InB3Sb2As2 (#160) / WC / average volume per atom 19.5 A^3/atom
NbAsS (#71), under uniaxial strain of +1.5% in the [001] direction / PBEsol / average volume per atom 17.1 A^3/atom
alpha-Mg2C3 / PBEsol / average volume per atom 12.5 A^3/atom
MoP (P-6m2) / optB88-vdW / average volume per atom 14.7 A^3/atom [measured: volume 14.35 Å³/atom (diffraction)]
anticotunnite Li2O, under uniaxial strain of +0.8% in the [100] direction / LDA / average volume per atom 7.5 A^3/atom [measured: unstrained Li2O (Fm-3m): volume 8.23 Å³/atom (diffraction)]
Cd6S2SeTe3 (#156) / Stillinger-Weber (force field) / average volume per atom 29.7 A^3/atom
GeC (#136) / rSCAN / average volume per atom 12.5 A^3/atom
γ-CsSnBr3 / r2SCAN / average volume per atom 37.4 A^3/atom
tungsten oxide WO3 (#113), +1.5% (001) biaxial strain / PBEsol / average volume per atom 14.0 A^3/atom [measured: unstrained WO3 (P21/c): volume 13.24 Å³/atom (diffraction)]
BeCu2GeSe4 (#121) / HISS / average volume per atom 20.2 A^3/atom
zirconium vanadium gold nitride Zr2VAuN (#123) / AM05 / average volume per atom 15.4 A^3/atom
ordered Ge0.5Si0.5O2 (#65) / rigid-ion Morse (force field) / average volume per atom 8.9 A^3/atom